formula, symmetry, case, expt., functional, remark, result
AlGeTe3, P-31m, -, -, r²SCAN+D4, -, exfoliation energy 14.1 meV/Å²; exfoliation energy without the dispersion term 3.36 meV/Å²
CsBiSiS₄, "P2₁/c, No. 14", -, -, DFT-HSE06, -, calculated least direct gap 3.37 eV
cubic Co₃O₄, -, (100) face, -, RPBE, -, adsorption energy of COOH by RPBE -0.94 eV; adsorption energy of HCOO by RPBE -1.24 eV; adsorption energy of COOH less that of HCOO by RPBE 0.308 eV
CaV3O6, P42/nmc, -, -, DFT-r2SCAN, -, net magnetic moment 0.50 μB per atom
BaCaZnS₃, "Pnma, No. 62", -, -, DFT-HSE06, -, formation energy -1.85 eV per atom
CaSn₃S₄, "Pm, No. 6", -, -, DD-RSH-CAM with spin-orbit coupling, -, calculated band gap 0.58 eV
W₃Cr₅, "Amm2, No. 38", -, -, DFT-PBEsol, -, volume 13.0 Å³ per atom
TlGeS2, Pnma, -, -, DFT-r2SCAN, -, bulk modulus 19 GPa
La₈Ti₇Sb₈SiO₄₈, "P312, No. 149", (0001) face, -, DFT-r2SCAN, -, surface energy 1.28 J/m²
LaI3, Cmcm, -, -, r²SCAN+rVV10, -, exfoliation energy 14.4 meV/Å²; exfoliation energy without the dispersion term 2.7 meV/Å²
ZnSn₂As₃, "Cc, No. 9", (021) face, -, DFT-r2SCAN, -, surface energy 0.28 J/m²
ThTaGe₂, "Pnma, No. 62", (010) face, -, r²SCAN+rVV10, -, surface energy 1.48 J/m²
Hf₃Ni₄Ge₄, "Immm, No. 71", -, -, DFT-r2SCAN, -, volume 14.7 Å³ per atom
AgGaO₂, "Pna2₁, No. 33", -, "band gap 2.18 eV (β, cristobalite structure)", r²SCANh, -, calculated band gap 1.57 eV
Ca₁₆PtSi₇O₃₂, "P1, No. 1", -, -, DFT-r2SCAN, -, volume 13.9 Å³ per atom
Cu₂HgSiTe₂Se₂, "Fmm2, No. 42", -, -, r²SCAN+rVV10, -, calculated band gap 0.12 eV
MgHgSeS, R3m, Li on Mg's site, -, a hydrogen-like model (on r²SCAN+rVV10's band mass), a hydrogen-like estimate, "defect's acceptor level, above the valence-band top 0.06 eV; defect's deepest level, from the nearer band edge 0.06 eV"
Si₁₉Te₈, "R3c, No. 161", Hᵢ, -, DFT-r2SCAN, may include the filling of a band, binding energy of one added H atom -1.19 eV
chalcopyrite MgSiAs₂, -, -, -, r²SCAN+rVV10, -, binding energy of a hydrogen-like donor 42.4 meV; orbital radius of a hydrogen-like donor 15.8 Å; static permittivity that screens a point charge 10.8
Cd2SiO4, R-3, -, -, DFT-HSE06, -, calculated least direct gap 3.40 eV; calculated band gap with spin-orbit coupling 3.40 eV
La₂Pd₃Au₄, "Cmcm, No. 63", (110) face, -, DFT-r2SCAN, -, surface energy 1.21 J/m²
Ti₄SnN₂, "Cmcm, No. 63", -, -, DFT-r2SCAN, -, density 6.04 g/cm³; energy above competing phases 104 meV/atom; cohesive energy 5.74 eV/atom; states at Fermi level 0.47 per eV per atom
Ti2C, Fd-3m, "face: (1 0 0), rich: C", -, DFT-r2SCAN, -, surface energy of the lowest termination of (100) at the C-rich limit 2.07 J/m²; work function of the lowest termination of (100) at the C-rich limit 3.82 eV
IrSi₃P₃, "P1, No. 1", -, -, r²SCAN+rVV10, -, formation energy -0.42 eV per atom
rock-salt MgS, Fm-3m, -, -, "a hybrid's calculation of manganese's light (HSE06 ΔSCF on r²SCAN+U's structure, scaled to measurement)", -, energy of Mn²⁺'s emission 1.91 eV
Ga₇Te₁₀, "R32, No. 155", Sb_Te, -, "the study of a defect (r²SCAN+rVV10, against HSE06's band edges)", -, "defect's formation energy in mid-gap, under the growth that favours it 0.70 eV"
AgAlTe2, I-42d, (102) surface, -, DFT-r2SCAN, -, surface energy 0.37 J/m²
CsCd₄As₃, "P4/mmm, No. 123", -, -, r²SCAN+rVV10, -, shear modulus 18 GPa; Young's modulus 46 GPa
Pd3S4, Fd-3m, (111) surface, -, RPBE, -, surface energy 0.43 J/m²
InGa₂AlO₆, "Pna2₁, No. 33", atoms: as cut, -, G0W0@r²SCAN, -, calculated band gap by G0W0 4.97 eV
Fe₂Ir, "I4/mmm, No. 139", -, -, DFT-r2SCAN, -, formation energy -0.17 eV per atom
In₂TeSe, "P3̄m1, No. 164", -, -, r²SCAN+rVV10, -, calculated band gap 0.62 eV